GGA-PBEsol gives In2Ge2O7 [#227] (at a pressure of 6 GPa) a volume of 10.3 Å3/atom. When In2Ge2O7 (C2/m) at ambient pressure is measured, the volume is 12.54 Å³/atom (diffraction).
SevenNet-l3i5 (machine-learned potential) gives RuNiSi4 [#123] (under biaxial strain of +3% in the (110) plane) (remark: doubtful: it relaxed to a cell whose proportions differ from the given one's by over 8%) a volume of 14.5 Å3/atom.